Computed values

Calculations on the (110) surface plane of chalcopyrite copper aluminum ditelluride (4.2 Å thick film) with PBEsol yield an average nearest-neighbour interatomic distance of 2.542 Å, a film thickness (nucleus to nucleus) of 3.052 Å and a shortest nearest-neighbor distance of 2.489 Å.
Calculations on a sheet of antimony telluride (Sb2Te3) (R-3m) (2L) with PBEsol+D3(BJ) yield an electron affinity χ of 4.1 eV.
Calculations on ordered Mg0.5Zn0.5O (P3m1) with r²SCAN yield a lattice parameter a of 3.261 Å and a c of 5.135 Å.
Calculations on a sheet of TiPtSe3Te (Pm) (2L) with r2SCAN+rVV10 (remark: doubtful: the gap is so narrow that the bands may be crossed or inverted) yield a calculated smallest valence-to-conduction band gap at the same k-point of 0.271 eV.
Calculations on the (10-10) surface of RbFeCl3 (P63/mmc) (12.2 Å film) with r2SCAN+rVV10 yield a valence band maximum below the vacuum level of 3.8 eV.
Calculations on the (010) surface of HfWO4 (Cmmm) (6.9 Å film) with r²SCAN (remark: doubtful: it includes the strain energy of another functional's geometry) yield a specific surface energy of 1.1 J m⁻².
Experiment gives NiFe (P4/mmm) a volume of 11.49 Å³/atom (diffraction). Calculations on L10 NiFe with MACE-MPA-0 (machine-learned potential) yield a volume of 11 Å³ per atom.
With PBE, we obtain for the (11-20) surface plane of ordered GaP0.5Sb0.5 (R3m) (8.3 Å thick film) an average nearest-neighbour interatomic distance of 2.448 Å, a film thickness (nucleus to nucleus) of 7.285 Å and a shortest nearest-neighbor distance of 2.359 Å.
Measurements on AlSb (F-43m) find a smallest direct gap of 2.3 eV. With revPBE+D3, we obtain for AlSb (F-43m) a calculated smallest valence-to-conduction band gap at the same k-point of 1.514 eV.
With r²SCAN, we obtain for a neutral Ta vacancy in TiTaNbC3 (I4mm) (30-atom cell) an average DOS within approximately ±0.4 eV of the Fermi level of 0.243 states/eV per atom.
Experimentally, TiO2 (rutile, P42/mnm) has an electron affinity of 4 eV. With r2SCAN+rVV10, we obtain for the (100) surface plane of rutile titanium dioxide (P42/mnm) (4.6 Å thick film) an electron affinity χ of 4.7 eV.
With PBE, we obtain for the (11-20) surface plane of CoAg (P-6m2) (6.8 Å thick film) a net magnetic moment μ of 0.9 μ_B/atom.
With PBEsol, we obtain for CsCl-type BeNi a volume of 9 Å³ per atom.
With PBEsol, we obtain for the (11-20) surface plane of Nb2CN (P3m1) (8.1 Å thick film) an average DOS within approximately ±0.2 eV of the Fermi level of 0.544 states/eV per atom.
Calculations on ordered PbS0.5Se0.5 (P4/nmm) with PBEsol yield a lattice parameter a of 4.238 Å, a c of 12.02 Å, a density ρ of 8.085 g/cm3, an average nearest-neighbour interatomic distance of 2.950 Å and a shortest nearest-neighbor distance of 2.911 Å.
With r2SCAN+rVV10, we obtain for a neutral vacancy on the Hg sublattice (next to 3 S and 1 Se) in HgZnSSe (P3m1) (32-atom host supercell, chemical potentials taken from the elemental phases) (remark: doubtful) an E_form of 1.8 eV.
Experiment gives MgZn2O3 (alloy, P63mc) a band gap of 3.99 eV (film, optical transmission). With B3LYP, we obtain for a neutral vacancy on the Zn sublattice (site 2 of 2) in MgZn2O3 (P21) (supercell of 24 atoms) a calculated largest gap near EF of 2.087 eV, a calculated HOMO-LUMO gap of 0.000 eV, a total magnetization of the cell of 2 μB and a largest local magnetic moment (spin contribution) of 0.477 μB.
With PET-OMat-S (machine-learned potential), we obtain for the (11-20) surface of GaN (R-3m) (4.7 Å film) a specific surface energy of 1.2 J m⁻².
With PBE, we obtain for antifluorite potassium oxide a calculated VBM–CBM gap of 1.9 eV.
Calculations on Ga4B2Sb3P3 (P1) with PBE+D3 (remark: doubtful: it includes the strain energy of another functional's geometry) yield a mixing enthalpy with respect to Cc Ga2BP3 and Cc Ga2BSb3 of 84.34 meV atom⁻¹.
With PET-MAD-S 1.6 (machine-learned potential), we obtain for As substituting for Sn in hexagonal diamond Sn (P63/mmc) (1 in 36) a ΔE_sub of 0.2 eV.
With PBEsol, we obtain for a Ge-on-As substitution in ordered NbAs0.5P0.5 (Imm2) (x_Ge = 20%) (remark: doubtful) an average DOS within approximately ±0.4 eV of the Fermi level of 0.345 states/eV per atom.
Calculations on a neutral vacancy on the Ga sublattice (site 1 of 8) in ordered GaTe0.5Se0.5 (P3m1) (supercell of 48 atoms) with optB88-vdW (remark: doubtful: the moment doesn't fit the electron count, so bands are partly filled on this k-mesh) yield a total magnetization of the cell of 0.554 μB and a largest local magnetic moment (spin contribution) of 0.072 μB.
With PBE, we obtain for LiCu3 (I4/mmm) a formation energy from the elements of 0.0 eV per atom.
With r²SCAN, we obtain for the (11-20) surface of AuCuSnBi (P3m1) (6.7 Å film) a work function Φ of 4.5 eV.
With PBEsol, we obtain for cadmium metastannate (CdSnO3) (C2/m) (remark: doubtful) a harmonic mean of the directional hole effective masses of 3.150 m₀.
Calculations on the (11-20) surface of TaVC (P3m1) (6.1 Å film) with PBEsol yield an average DOS within approximately ±0.2 eV of the Fermi level of 1.009 states/eV per atom.
With PBE, we obtain for Cl substituting for O (site 4 of 4) in GeSi3O8 (Pmmm) (4.17% Cl) a calculated largest gap near EF of 2.762 eV and a calculated HOMO-LUMO gap of 0.000 eV.
Calculations on the (110) surface of Ru2FeSn (Fm-3m) (8.7 Å film) with PBEsol yield an average DOS within approximately ±0.2 eV of the Fermi level of 1.037 states/eV per atom, a spin polarization near the Fermi level of 24.98 % and a largest local magnetic moment (spin contribution) of 2.887 μB.
With LAK, we obtain for a sheet of Mo4SeS5Te2 (remark: doubtful: it includes the strain energy of another functional's geometry) a mixing enthalpy ΔH_mix with respect to Mo2S3Te and Mo2Se3Te in the same 2D structure of 2.319 meV atom⁻¹.
When Si (Fd-3m) is measured, the surface energy is 1.81 J/m² (single crystal, (110) face, double cantilever beam). With PBEsol, we obtain for the (110) surface plane of β-tin silicon (6.7 Å thick film) a specific surface energy of 1.3 J m⁻².
With PBE, we obtain for Al3InGa2As6 (P1) a calculated VBM–CBM gap of 0.7 eV.